When TlAlF4 (I4/mcm) is calculated with PBEsol, the average volume per atom is 13.7 Å3/atom. As measured, it has a volume of 14.11 Å³/atom (diffraction).
We ran PBEsol on hexagonal-diamond germanium (P6₃/mmc) and found that its average volume per atom is 22.9 Å3/atom. Experiment gives Ge (Fd-3m) a volume of 22.63 Å³/atom (298 K, diffraction).